First-principles data

trigonal CaCdZnS3 (P3m1) by PBEsol+D3 => hole mass (harmonic mean over directions) 0.643 m_e
monoclinic K4AgAuBiSb (Cm) by PBEsol => mean distance from the Bi site to its 2 nearest neighbours 2.746 Å
tetragonal YTaCu2Si4 (P4mm), under biaxial strain of +1.6% in the (110) plane by PBE => density of states within about 0.2 eV of the Fermi level 0.277 states/eV per atom, energy relative to the unstrained cell 6.247 meV/atom, mean in-plane stress, positive in tension 3.782 GPa
trigonal tellurium (P3121) by PET-OMAD-S+D3(BJ) (machine-learned potential) (remark: doubtful; without LO-TO splitting) => top optical phonon 106 cm-1; vs lab value: highest zone-centre phonon = 140 cm⁻¹ (trigonal, 300 K, Raman scattering)
cubic Ni (nickel) (Fm-3m) by MACE-MPA-0 (machine-learned potential) => shear modulus (Hill average) 94.93 GPa, Young's modulus (Hill average) 248.4 GPa, elastic constant C11 290.1 GPa, elastic constant C12 179.1 GPa, elastic constant C44 136.0 GPa; vs lab value: shear modulus = 80 GPa, Young's modulus = 199.5 GPa (293 K, unmagnetised, soft), C11 = 246.5 GPa (cubic, single crystal, 298 K), C12 = 147.3 GPa (cubic, single crystal, 298 K), C44 = 124.7 GPa (fcc)
tetragonal Pb4CCl4 (I4/mmm) by PBE (remark: doubtful) => density of states within about 0.2 eV of the Fermi level 0.271 states/eV per atom
zinc-blende cadmium sulfide (F-43m), under biaxial strain of +1.5% in the (111) plane by LDA => computed band gap 0.6 eV; vs lab value: unstrained CdS (sphalerite, F-43m): band gap = 2.42 eV (298 K)
InGaO3 II, 3 GPa by PBEsol => volume 11 Å³/atom; vs lab value: InGaO3 (P63/mmc) at ambient pressure: volume = 11.42 Å³/atom (diffraction)
L12 Fe3Pt by r2SCAN => density of states within about 0.2 eV of the Fermi level 0.959 states/eV per atom, mean Fermi velocity 3.222 10⁵ m/s, spin polarisation near the Fermi level -73.83 %, largest spin moment on one atom 2.986 μB; vs lab value: ordered moment = 2.7 μB (Cu3Au type, for Fe, 4.2 K, atomically ordered)
HfSnS4 (Imma), -0.75% biaxial strain in the (010) plane by MACE-MPA-0 (machine-learned potential) => volume 24 Å³/atom
tetragonal Ag3In3N2Bi2 (P4mm) by PBEsol => density 9.001 g/cm³, mean distance to the nearest neighbour 2.406 Å, lattice constant a 4.402 Å, lattice constant c 10.61 Å, mean distance from the Ag site to its 2 nearest neighbours 2.240 Å
LiBSiSe4 (I-4) by LDA => computed band gap 2.5 eV